* monoclinic TaNbPdS<sub>6</sub> [Cm]: rVV10 volume 20.0 Å³ per atom
* monoclinic MnCo<sub>4</sub>Ni<sub>2</sub> [Cm]: MEAM (force field) volume 11.1 Å³ per atom
* orthorhombic WAlO<sub>4</sub> [Pmmm]: PET-OMAD-S (machine-learned potential) volume 10.2 Å³ per atom; vs measured: WAlO4 (C2/m): volume = 9.78 Å³/atom (diffraction)
* hexagonal NpI<sub>3</sub> [P6<sub>3</sub>/m]: r²SCAN (remark: not the ground state) volume 39.3 Å³ per atom